Simulation summary

Within GGA-PBEsol, ordered Ti<sub>0.5</sub>Zr<sub>0.5</sub>Ni (Fm-3m, no. 225) (lattice parameters set to TiNi<sub>2</sub>Al values) (remark: without LO-TO splitting) is found to have a highest zone-center phonon frequency of 285 cm-1.
Within GGA-PBE, BInSc<sub>3</sub> (Pm-3m, no. 221) (lattice parameters set to Sc<sub>3</sub>InN values) (remark: without LO-TO splitting) is found to have a highest zone-center phonon frequency of 512 cm-1.
NaPF<sub>6</sub> (sodium hexafluorophosphate) (Fm-3m, no. 225) (under biaxial strain of +3% in the (001) plane) was studied in GGA-PBEsol (remark: without LO-TO splitting), where its highest zone-center phonon frequency equals 808 cm-1.
Within MACE-MPA-0 (machine-learned potential), AgAl<sub>2</sub>Cu (Pmm2, no. 25) (remark: without LO-TO splitting) is found to have a highest zone-center phonon frequency of 309 cm-1.
Within GGA-PBEsol, ordered Sc<sub>0.5</sub>Al<sub>0.5</sub>N (P4/mmm, no. 123) (remark: without LO-TO splitting) is found to have a highest zone-center phonon frequency of 630 cm-1.
Within GGA-PBE, ordered Sc<sub>0.5</sub>In<sub>0.5</sub>N (P4/mmm, no. 123) (remark: without LO-TO splitting) is found to have a highest zone-center phonon frequency of 496 cm-1.
Within GGA-PBEsol, wurtzite ZnO (P63mc) (remark: without LO-TO splitting) is found to have a highest zone-center phonon frequency of 535 cm-1. Experiment gives ZnO (P63mc) a highest zone-centre phonon of 551.7 cm⁻¹ (single crystal, 10 K, inelastic neutron scattering).
Within GGA-PBEsol, full-Heusler Ni<sub>2</sub>ScSn (remark: without LO-TO splitting) is found to have a highest zone-center phonon frequency of 248 cm-1.
PtCuAl2 (P4/mmm) was studied in GGA-PBE (remark: without LO-TO splitting), where its highest zone-center phonon frequency equals 304 cm-1.
CHfTa (R3m, no. 160) was studied in PET-OMAD-S (machine-learned potential) (remark: without LO-TO splitting), where its highest zone-center phonon frequency equals 630 cm-1.
Within GGA-PBEsol, AsCa<sub>3</sub>Cl<sub>3</sub> (Pm-3m, no. 221) (remark: without LO-TO splitting) is found to have a highest zone-center phonon frequency of 243 cm-1.
ordered Hf<sub>0.5</sub>Ti<sub>0.5</sub>B (P4/mmm, no. 123) was studied in r²SCAN (remark: without LO-TO splitting), where its highest zone-center phonon frequency equals 624 cm-1.
Within GGA-PBEsol, CaGeHSc (P-6m2, no. 187) (remark: without LO-TO splitting) is found to have a highest zone-center phonon frequency of 1086 cm-1.
CaCN<sub>2</sub> (calcium cyanamide) (R-3m, no. 166) (+1.5% [0001] uniaxial strain) was studied in GGA-PBEsol (remark: without LO-TO splitting), where its highest zone-center phonon frequency equals 2049 cm-1. Experimentally, unstrained CaCN2 (R-3m) has a highest zone-centre phonon of 2031 cm⁻¹ (powder, IR absorption).
rock-salt LiCl (Fm-3m) was studied in DFT-LDA (remark: without LO-TO splitting), where its highest zone-center phonon frequency equals 232 cm-1. As measured, LiCl (Fm-3m) has a highest zone-centre phonon of 201 cm⁻¹ (film, far-infrared transmission).
CN<sub>3</sub>Nb<sub>4</sub> (P4/mmm, no. 123) was studied in GGA-PBEsol (remark: without LO-TO splitting), where its highest zone-center phonon frequency equals 618 cm-1.
Al<sub>3</sub>AsP<sub>2</sub> (I-4m2, no. 119) was studied in GGA-PBEsol (remark: without LO-TO splitting), where its highest zone-center phonon frequency equals 436 cm-1.
Within PET-OMat-S (machine-learned potential), AlCTi<sub>3</sub> (Pm-3m, no. 221) (remark: without LO-TO splitting) is found to have a highest zone-center phonon frequency of 699 cm-1.
Within GGA-PBEsol, chalcopyrite AgInS2 (I-42d) (remark: without LO-TO splitting) is found to have a highest zone-center phonon frequency of 311 cm-1.
rock-salt zirconium carbide (Fm-3m, no. 225) was studied in GGA-PBE (remark: without LO-TO splitting), where its highest zone-center phonon frequency equals 418 cm-1. Measurements on it find a zone-centre TO phonon of 13 THz (zone-centre optical mode, TO and LO not distinguished).
WTiN (R3m) was studied in SevenNet-l3i5 (machine-learned potential) (remark: without LO-TO splitting), where its highest zone-center phonon frequency equals 510 cm-1.
Cs<sub>2</sub>GeCl<sub>6</sub> (cesium hexachlorogermanate) (Fm-3m, no. 225) was studied in GGA-PBEsol (remark: without LO-TO splitting), where its highest zone-center phonon frequency equals 295 cm-1.
marcasite iron disulfide (external pressure of 15 GPa) was studied in GGA-PBEsol (remark: without LO-TO splitting), where its highest zone-center phonon frequency equals 533 cm-1. Experimentally, FeS2 (Pnnm) at ambient pressure has a highest zone-centre phonon of 455 cm⁻¹ (Raman scattering).
kotulskite (PdTe) (P63/mmc) (at 2 GPa) was studied in GGA-PBEsol (remark: without LO-TO splitting), where its highest zone-center phonon frequency equals 193 cm-1.
Within DFT-LDA, D022 titanium trialuminide (I4/mmm, no. 139) (remark: without LO-TO splitting) is found to have a highest zone-center phonon frequency of 354 cm-1.
chalcopyrite silver aluminum sulfide was studied in GGA-PBEsol (remark: without LO-TO splitting), where its highest zone-center phonon frequency equals 435 cm-1.
Within GGA-PBEsol, A-type lanthanum oxide (external pressure of 2 GPa) (remark: without LO-TO splitting) is found to have a highest zone-center phonon frequency of 445 cm-1. Experimentally, La2O3 (P-3m1) at ambient pressure has a highest zone-centre phonon of 408 cm⁻¹ (single crystal, Raman spectroscopy).
Within PET-OMAD-S (machine-learned potential), fluorite cadmium fluoride (remark: without LO-TO splitting) is found to have a highest zone-center phonon frequency of 301 cm-1. Experimentally, it has a highest zone-centre phonon of 315 cm⁻¹ (300 K, Raman scattering).
RuSi<sub>2</sub>W (Fm-3m, no. 225) was studied in GGA-PBEsol (remark: without LO-TO splitting), where its highest zone-center phonon frequency equals 322 cm-1.
Within PET-OMAD-S (machine-learned potential), KBrF<sub>4</sub> (potassium tetrafluorobromate) (I4/mcm, no. 140) (remark: without LO-TO splitting) is found to have a highest zone-center phonon frequency of 508 cm-1. In the lab, it shows a highest zone-centre phonon of 530 cm⁻¹ (Raman spectroscopy).
AlCuIrRu (P4mm, no. 99) was studied in GGA-PBEsol (remark: without LO-TO splitting), where its highest zone-center phonon frequency equals 337 cm-1.
NaInO<sub>2</sub> (sodium indate) (R-3m, no. 166) was studied in DFT-LDA (remark: without LO-TO splitting), where its highest zone-center phonon frequency equals 488 cm-1.